First-principles data

According to DFT-r2SCAN, AlB2-type B2Ho (-1% biaxial strain in the (0001) plane) has a V/N of 11.7 Å³/atom. As measured, unstrained B2Ho (P6/mmm) has a volume of 11.85 Å³/atom (diffraction).

At the DFT-PBE level, AlN2Sc [P4/mmm, No. 123] (at 9 GPa) shows a volume change of -3.825 %.

At the DFT-PBE level, a 2D sheet of AsFPt (+3% uniaxial strain in its plane, at right angles to a shortest lattice vector) shows a calculated E_gap of 1.87 eV.

According to DFT-PBE, L12 Ni3Pt [Pm-3m] has a C12 of 164.9 GPa, a C44 of 121.7 GPa, a largest atomic spin magnetic moment of 0.719 μB, a Drude plasma energy ħω_p averaged over directions of 6.399 eV, a mean ρ_0 × λ over crystal directions of 4.984 10⁻¹⁶ Ω m² and a polycrystalline Poisson's ratio ν (Hill average) of 0.306.

According to DFT-PBEsol, CsCl-type RuSi [Pm-3m, No. 221] (+1.5% biaxial strain in the (110) plane) has a N(E) within ~0.2 eV of E_F of 0.119 states/eV per atom, a ΔE vs. the undeformed cell of 7.187 meV/atom and an average in-plane normal stress (+ tensile, − compressive) of 6.221 GPa.

At the DFT-PBE level, AsGaInP [Pmm2, No. 25] shows an E_form of -0.28 eV per atom.

At the PET-OMAD-S (machine-learned potential) level, Zr2Ti2CN3 [R3m] shows a V/N of 10.7 Å³/atom.

According to rev-vdW-DF2, CdO2Sn [P4/nmm, No. 129] has a V/N of 16.4 Å³/atom.

According to DFT-PBEsol, C2Hf4N3Ti [R3m, No. 160] (-1.5% uniaxial strain along [0001]) has a N(E) within ~0.2 eV of E_F of 0.246 states/eV per atom, a ΔE vs. the undeformed cell of 3.431 meV/atom and a uniaxial stress (+ tensile, − compressive) of -6.452 GPa.

At the PBE+U level, F7MnNaZn2 [Imma, No. 74] shows a largest atomic spin magnetic moment of 4.700 μB.

At the DFT-PBEsol level, AgAu2InSn4 [P2/m, No. 10] shows an E_form of -0.09 eV per atom.

At the MEAM (force field) level, Co2Cu [I4/mcm] (at 6 GPa) shows a V/N of 12.1 Å³/atom.

At the r²SCAN+D3(BJ) level, InTe [R3m, No. 160] shows a calculated E_g (direct) of 0.629 eV. As measured, InTe (I4/mcm) has a band gap of 0.22 eV (polycrystal, optical absorption).

At the GFN1-xTB (tight binding) level, Mo6PbSe4S4 [P-1] (+1% biaxial strain in the (001) plane) shows a V/N of 21.2 Å³/atom.

At the GW (G0W0@LDA) level, cubic Br3CsPb shows a calculated E_g (direct) of 2.528 eV.

At the AM05 level, Cr2SbTe [P-6m2, No. 187] (-2.4% biaxial strain in the (0001) plane) shows a N(E) within ~0.2 eV of E_F of 0.655 states/eV per atom, a mean Fermi velocity ⟨v_F⟩ of 3.799 10⁵ m/s, a spin polarization near the Fermi level of 23.00 %, a largest atomic spin magnetic moment of 2.812 μB, a ΔE vs. the undeformed cell of 11.50 meV/atom and an average in-plane normal stress (+ tensile, − compressive) of -3.880 GPa.

According to DFT-PBEsol, C5VZr4 [R-3m, No. 166] (+0.75% biaxial strain in the (0001) plane) has a N(E) within ~0.2 eV of E_F of 0.319 states/eV per atom, a ΔE vs. the undeformed cell of 2.076 meV/atom and an average in-plane normal stress (+ tensile, − compressive) of 3.731 GPa.

At the PW91 level, H4KN2Na [Pm, No. 6] (at 3 GPa) shows a calculated E_g (direct) of 2.121 eV.

According to DFT-PBEsol, Ba2CuO2Cl [R-3m] (+1% biaxial strain in the (0001) plane) has a calculated E_gap of 2.25 eV.

At the SevenNet-l3i5 (machine-learned potential) level, AlCuO2 [R3m, No. 160] (remark: doubtful: the cell is unstable against strain in DFT) shows a modulus of rigidity (Hill average) of 13.18 GPa, a Hill-averaged Young's modulus of 37.64 GPa, a C11 of 111.7 GPa, a C12 of 61.86 GPa, a C13 of 82.87 GPa and a C33 of 105.8 GPa.

According to DFT-PBEsol, Ba3HfO9Zr2 [Cmmm, No. 65] has a calculated E_gap of 3.27 eV.

At the DFT-PBE level, TiO2-II [Pbcn] (-0.8% uniaxial strain along [001]) shows a lowest optical-branch frequency at the BZ center (negative for an imaginary mode) of 134.5 1/cm.

According to DFT-PBEsol, Al2As2GaP [P3m1, No. 156] (remark: without LO-TO splitting) has a highest phonon wavenumber at q = 0 (without LO–TO splitting) of 410 1/cm.

According to Stillinger-Weber (force field), a 2D sheet of SeTeW (+4.8% biaxial strain in its plane) (remark: without LO-TO splitting) has a highest phonon wavenumber at q = 0 (without LO–TO splitting) of 345 1/cm.

According to PW91, a 2D sheet of Cl2Pb (+0.5% uniaxial strain along a shortest lattice vector) has a calculated E_g (direct) of 3.691 eV.

At the MACE-MPA-0 (machine-learned potential) level, H3VZr [Cmcm, No. 63] (remark: doubtful: it relaxed to a cell whose proportions differ from the given one's by over 8%; without LO-TO splitting) shows a highest phonon wavenumber at q = 0 (without LO–TO splitting) of 1486 1/cm.

According to LAK, BaPbZr2O6 [P4/mmm] has an effective mass of electrons of 0.89 m0.

According to DFT-PBE, AsMgNa [P4/nmm, No. 129] has an a-axis lattice constant of 4.419 Å, a cell parameter along the c axis of 7.175 Å, a ρ of 2.896 g/cm3, a mean nearest-neighbour (NN) spacing of 2.799 Å, a shortest Mg nearest-neighbour distance of 2.704 Å and a distance from Mg to its farthest first-shell neighbor of 2.704 Å. In experiments on AsMgNa (P4/nmm), a = 4.417, c = 7.13 Å (diffraction).

According to rigid-ion Morse (force field), cubic SrTiO3 [Pm-3m] (at 3 GPa) has a bulk elastic modulus of 183 GPa. When SrTiO3 (tausonite, Pm-3m) at ambient pressure is measured, the bulk modulus is 176 GPa (powder, isothermal, static compression).

According to PET-OMat-S+D3(BJ) (machine-learned potential), rutile-type O2Zr (-1.2% biaxial strain in the (100) plane) has a V/N of 12.8 Å³/atom. Experiment gives unstrained O2Zr (P21/c) a volume of 11.70 Å³/atom (diffraction).

At the PET-OMat-S (machine-learned potential) level, Al2CoNi [Pmc21, No. 26] shows a V/N of 12.2 Å³/atom.

At the DFT-PBE level, Br6CsPb2Rb [P4/mmm, No. 123] shows a m_h* (harmonic average over directions) of 0.153 m0.